GGA-PBEsol predicts that VW [No. 227] ((111) biaxial strain, ε_∥ = +1.5%, ε_⊥ = 0) has a frequency of the lowest Γ-point optical mode (negative values denote imaginary frequencies) of 182.5 cm^-1.
GGA-PBEsol predicts that scheelite-type BaWO4 [No. 88] has a frequency of the lowest Γ-point optical mode (negative values denote imaginary frequencies) of 58.70 cm^-1, a one-third of the trace of the high-frequency dielectric tensor of 3.548, an isotropically averaged refractive index n(λ → ∞) of 1.884 and a double refraction (n_e − n_o) of 0.003. In the lab, it shows a refractive index of 1.84.
HISS predicts that chalcopyrite CdGeP2 [I-42d] has a frequency of the lowest Γ-point optical mode (negative values denote imaginary frequencies) of 72.94 cm^-1.
HSE06 predicts that BaZnGe [No. 194] has a frequency of the lowest Γ-point optical mode (negative values denote imaginary frequencies) of 65.27 cm^-1.
HSE06 gives GaSbNP [P3m1] (on the lattice of GaAlNP) a frequency of the lowest Γ-point optical mode (negative values denote imaginary frequencies) of 18.91 cm^-1.
GGA-PBEsol gives wolframite InTaO4 [P2/c] (+1% biaxial strain in the (001) plane) a frequency of the lowest Γ-point optical mode (negative values denote imaginary frequencies) of 103.5 cm^-1.
PET-OMat-S (machine-learned potential) gives D022 VAl3 (+6.75% [100]/[001] shear strain) a frequency of the lowest Γ-point optical mode (negative values denote imaginary frequencies) of 212.1 cm^-1.
LDA gives InSiTe3 [No. 162] a frequency of the lowest Γ-point optical mode (negative values denote imaginary frequencies) of 30.76 cm^-1.
GGA-PBEsol predicts that MgSiO3 [No. 155] has a frequency of the lowest Γ-point optical mode (negative values denote imaginary frequencies) of 220.6 cm^-1, a one-third of the trace of the high-frequency dielectric tensor of 3.263, a coefficient of linear expansion at 300 K averaged over the three principal axes of 6.541 ppm/K, a CTE perpendicular to c at 300 K of 7.077 ppm/K, a linear thermal expansion coefficient parallel to the c axis at 300 K of 5.468 ppm/K and a Grüneisen γ(300 K) of 1.376. Experiment gives MgSiO3 (Pbca) an electronic permittivity of 2.76 (along a, 60 K, polarised infrared reflectance) and a linear thermal expansion coefficient of 9.6 10⁻⁶/K (along c, 293 K, diffraction). Experiment gives MgSiO3 (enstatite, Pbca) a Grüneisen parameter of 1.23 (300 K). Experiment gives MgSiO3 (orthoenstatite, Pbca) a linear thermal expansion coefficient of 12 10⁻⁶/K (mean up to 1000 C, approximate). Experiment gives MgSiO3 (phase not stated) a linear thermal expansion coefficient of 10.8 10⁻⁶/K (298 to 1273 K, mean).
MACE-MPA-0 (machine-learned potential) gives TiZrMo2Si2 [No. 107] (using the TiZrTa2Si2 cell parameters) a frequency of the lowest Γ-point optical mode (negative values denote imaginary frequencies) of 76.35 cm^-1.
rev-vdW-DF2 gives CSe [P213] a frequency of the lowest Γ-point optical mode (negative values denote imaginary frequencies) of 45.58 cm^-1.
PET-OMat-S (machine-learned potential) predicts that W4GaGeC2 [No. 187] has a frequency of the lowest Γ-point optical mode (negative values denote imaginary frequencies) of 48.99 cm^-1.
PET-OMat-S (machine-learned potential) predicts that MgIr2Sn2 [No. 164] ((11-20)-plane biaxial strain: +1.5%) has a frequency of the lowest Γ-point optical mode (negative values denote imaginary frequencies) of 67.46 cm^-1.
r²SCAN predicts that Ga2PSb [No. 12] has a frequency of the lowest Γ-point optical mode (negative values denote imaginary frequencies) of 66.81 cm^-1.
r²SCAN gives HfSi2GeO8 [No. 65] a frequency of the lowest Γ-point optical mode (negative values denote imaginary frequencies) of 85.34 cm^-1, an isotropic average of the lattice thermal conductivity tensor at 300 K of 13.15 W/m·K and an isotropic average of the lattice thermal conductivity tensor at 300 K in the absence of isotopic disorder of 13.30 W/m·K.
HSEsol predicts that ZrCoSi2 [No. 166] has a frequency of the lowest Γ-point optical mode (negative values denote imaginary frequencies) of 198.3 cm^-1.
MACE-MPA-0 (machine-learned potential) gives KScTe2 [No. 194] a frequency of the lowest Γ-point optical mode (negative values denote imaginary frequencies) of 27.39 cm^-1.
HSE06 gives MgTi2Cr [No. 123] a frequency of the lowest Γ-point optical mode (negative values denote imaginary frequencies) of 114.4 cm^-1.
vdW-DF-C09 gives Sr2Au [No. 58] a frequency of the lowest Γ-point optical mode (negative values denote imaginary frequencies) of 38.04 cm^-1.
MACE-MPA-0 (machine-learned potential) gives BaNi2Al2 [No. 12] a frequency of the lowest Γ-point optical mode (negative values denote imaginary frequencies) of 55.52 cm^-1.
GGA-PBEsol gives Ga3B2As5 [I-4m2] a frequency of the lowest Γ-point optical mode (negative values denote imaginary frequencies) of 58.57 cm^-1, an isotropic average of the lattice thermal conductivity tensor at 300 K of 22.45 W/m·K, a 300 K lattice thermal conductivity (LTC) transverse to the c axis of 26.58 W/m·K and an isotropic average of the lattice thermal conductivity tensor at 300 K in the absence of isotopic disorder of 23.24 W/m·K.
GGA-PBEsol gives orthorhombic tridymite (SiO2) [No. 20] (under uniaxial strain of -0.8% in the [100] direction) a frequency of the lowest Γ-point optical mode (negative values denote imaginary frequencies) of 48.32 cm^-1.
GFN1-xTB (tight binding) gives W2TiMoSe8 [Pmm2] (+1.5% shear strain between [010] and [100]) (remark: doubtful: it relaxed to a cell whose proportions differ from the given one's by over 8%) a frequency of the lowest Γ-point optical mode (negative values denote imaginary frequencies) of 15.77 cm^-1.
PET-OMat-S (machine-learned potential) gives Ta3NbPd8 [C2/m] a frequency of the lowest Γ-point optical mode (negative values denote imaginary frequencies) of 91.16 cm^-1.
r²SCAN gives Cs2KRbPt2C4 [No. 8] ((010)-plane biaxial strain: -1%) a frequency of the lowest Γ-point optical mode (negative values denote imaginary frequencies) of 25.33 cm^-1.
PET-MAD-S 1.6+D3(BJ) (machine-learned potential) gives CuAu-ordered CuAlSe2 [P-4m2] (+1.6% uniaxial strain along [110], other dimensions held) a frequency of the lowest Γ-point optical mode (negative values denote imaginary frequencies) of 65.37 cm^-1.
SevenNet-0 (machine-learned potential) predicts that NbRh2 [No. 63] has a frequency of the lowest Γ-point optical mode (negative values denote imaginary frequencies) of 74.18 cm^-1.
MACE-MPA-0 (machine-learned potential) predicts that H4SnNI3 [R3] has a frequency of the lowest Γ-point optical mode (negative values denote imaginary frequencies) of 34.39 cm^-1.
MACE-MPA-0 (machine-learned potential) gives In3Ga2P4Sb [Cm] (+0.75% shear strain between [100] and [010]) a frequency of the lowest Γ-point optical mode (negative values denote imaginary frequencies) of 59.00 cm^-1.
PET-OMat-S (machine-learned potential) predicts that Ti2NbBi [P4/mmm] has a frequency of the lowest Γ-point optical mode (negative values denote imaginary frequencies) of 107.1 cm^-1.
MACE-MPA-0 (machine-learned potential) gives Ge6SiO8 [No. 216] a frequency of the lowest Γ-point optical mode (negative values denote imaginary frequencies) of -86.11 cm^-1.
HSE06 predicts that AgNi2Co3 [P4/mmm] has a frequency of the lowest Γ-point optical mode (negative values denote imaginary frequencies) of 69.38 cm^-1.